AlB$_{2}$FeO$_{6}$ [No. 148]
functional: PBEsol
remark: not the ground state
net magnetic moment: 0.5 μB/atom

AsBa$_{4}$BiPb$_{2}$Sb$_{2}$ [No. 6]
functional: AM05
remark: doubtful: it includes the strain energy of another functional's geometry
formation energy: -0.7 eV/atom

Ti2Pd3 [C2/m]
functional: SOGGA
volume: 15 Å³/atom
experimental value: Ti2Pd3 (Cmcm): volume = 15.33 Å³/atom (diffraction)

AlN$_{4}$Sc$_{2}$Y [No. 166], at 3 gigapascals
functional: r2SCAN
remark: without LO-TO splitting
highest zone-center phonon frequency: 696 cm-1